DFT results

crystal & symmetry & case & lab value & method & result \\
\hline
monoclinic MgZnSiO4 & C2/m, no. 12 & - & - & MACE-MPA-0 (machine-learned potential) & heat of formation -2.5 eV atom⁻¹ \\
hcp Y(10-10) surface & - & 9.3 Å thick layer & Y (P63/mmc): work function = 2.98 eV & GGA-PBEsol & WF 3.4 eV \\
cubic CuAl2O4 & Fd-3m, no. 227 & - & volume = 9.40 Å³/atom (diffraction) & GGA-PBEsol & volume per atom 9 A^3/atom \\
monoclinic Co2SbAsS2(001) surface & P2_1, no. 4 & 5.7 Å thick layer & - & PW91 & electron affinity χ 4.5 eV \\